Computed values

| formula | space group | measured | functional | remark | formation energy [eV per atom] |
|---|---|---|---|---|---|
| TaAlN | P4/nmm | - | HSE06 hybrid DFT | doubtful: it includes the strain energy of another functional's geometry | -0.66 |
| In$_{6}$AlPSb$_{6}$ | Imm2, orthorhombic | - | r2SCAN meta-GGA | - | -0.25 |
| GeSnC2 | P3m1 | - | PET-OMat-S (machine-learned potential) | - | 0.78 |
| Pb7Se5Te2 | R3m | - | PET-OMAD-S (machine-learned potential) | - | -0.27 |
| Pt2GeSn | Fdd2 | - | HSE06 hybrid DFT | doubtful: it includes the strain energy of another functional's geometry | -0.61 |
| Cd6SnS3Se4 | Cm | - | DFT (PBEsol) | - | -0.50 |
| A15 Nb$_{3}$Sn | - | NbSn0.3333 (alloy, Pm-3n): formation enthalpy -21.59 kJ/mol (298 K, Knudsen effusion mass spectrometry at high temperature) | DFT (PBEsol) | - | -0.22 |
| Co$_{5}$Ge$_{3}$ | Cmmm, orthorhombic | - | PET-OMat-S (machine-learned potential) | - | -0.13 |